Calculated properties

crystal & space group & system & method & remark & result & lab value \\
\hline
TiNbGaC & P-6m2 & - & DFT (PBEsol) & - & DOS near E$_F$ (about ±0.2 eV) 0.309 states/eV per atom; arithmetic mean of the Voigt and Reuss shear moduli 114.2 GPa; aggregate Young's modulus Y (VRH) 281.4 GPa; C11 323.3 GPa; C12 107.2 GPa; C13 106.8 GPa & - \\
Nb$_2$W$_5$Ta & I4/mmm & - & DFT (PBEsol) & - & bulk modulus 272 GPa & - \\
ordered Zn$_{0.5}$Cd$_{0.5}$Ga$_2$O$_4$ & F-43m & - & r2SCAN meta-GGA & - & average electron effective mass 0.24 m_0 & - \\
KCs$_2$AsF$_6$ & Fm-3m & - & r2SCAN meta-GGA & without LO-TO splitting & highest phonon wavenumber at q = 0 (without LO–TO splitting) 479 cm⁻¹ & - \\
Cd$_6$TeS$_4$Se & Cm & - & r²SCAN50 & doubtful: it includes the strain energy of another functional's geometry & mixing enthalpy with respect to P31m Cd$_6$S$_5$Se and P31m Cd$_6$Te$_5$Se 10.02 meV per atom & - \\
CuRu$_7$ & Fm-3m & - & WC & - & V/N 13 A^3/atom & - \\
AgCuBa$_2$Ge$_6$ & Amm2 & - & DFT (PBEsol) & - & bulk modulus 67 GPa & - \\
CdMgS2 & P4/mmm & - & DFT (PBEsol) & - & E$_f$ -1.0 eV/atom & - \\
ordered Sr$_{0.5}$Ca$_{0.5}$TiO$_3$ & R3 & - & rigid-ion Morse (force field) & - & V/N 13 A^3/atom & - \\
Ga$_2$CuNiCo & P3m1 & - & HSE06 hybrid DFT & - & E$_f$ 0.0 eV/atom & - \\
CsSnSb & R3m & on the lattice of RbSnSb & HSE12s & - & calculated electronic band gap 0.6 eV & - \\
GaAuSr$_4$ & P4/mmm & - & DFT (PBEsol) & - & V/N 35 A^3/atom & - \\
TiWRu4Al2 & P4/mmm & - & r2SCAN meta-GGA & - & E$_f$ -0.7 eV/atom & - \\
Nb2CuCS2 & P3m1 & -1% biaxial strain in the (11-20) plane & PBEsol+DMFT & - & calculated electronic band gap 0.0 eV & - \\
ZrGeO$_4$ & Cmmm & -3% isotropic strain within the (001) plane & WC & - & energy difference ΔE with respect to the unstrained lattice 25.60 meV per atom; mean in-plane stress σ$_∥$ (positive = tensile) -12.46 GPa & - \\
Ga$_3$La$_2$Ca & P4/mmm & uniaxially strained by +1.2% along [001] & BEEF-vdW & - & DOS near E$_F$ (about ±0.2 eV) 0.818 states/eV per atom; energy difference ΔE with respect to the unstrained lattice 0.554 meV per atom; σ (uniaxial, tension positive) 0.350 GPa & - \\
BiLu$_2$PO$_6$ & R3m & - & MACE-MPA-0+D3(BJ) (machine-learned potential) & - & E$_f$ -2.7 eV/atom & - \\
zinc-blende AlAs & - & +1.2% shear, axes [001] and [110] & DSH & - & calculated direct band gap 2.944 eV & unstrained AlAs (zinc blende, F-43m): smallest direct gap = 2.9 eV (photoresponse of surface barrier contact) \\
SnSi$_6$C$_7$ & R3m & - & DFT (PBEsol) & - & average electron effective mass 0.42 m_0 & - \\
Ni$_2$FeMn$_3$ & P4/mmm & +3% (110) biaxial strain, out-of-plane dimension fixed & MEAM (force field) & - & lowest q = 0 optical phonon frequency ν$_{opt}$ (minus sign if imaginary) 117.5 cm⁻¹ & - \\
ZrSc$_2$CaO$_6$ & R3 & +1.2% shear, axes [11-20] and [0001] & r²SCAN0 & - & calculated electronic band gap 7.3 eV & - \\
ZrWSi$_2$ & Imm2 & - & DFT (PBEsol) & - & E$_f$ -0.3 eV/atom & - \\
Zr$_2$Hf & P-62m & - & DFT (PBEsol) & - & E$_f$ 0.0 eV/atom & - \\
V2Pt3Zn & P4/mmm & +1.5% uniaxial strain along [001] & PBEsol+DMFT & - & maximum long-time d-shell magnetic moment in the paramagnetic phase 0.389 μ_B; maximum equal-time d-shell moment 1.952 μ_B; ratio of the quasiparticle effective mass to the band mass 1.362 & - \\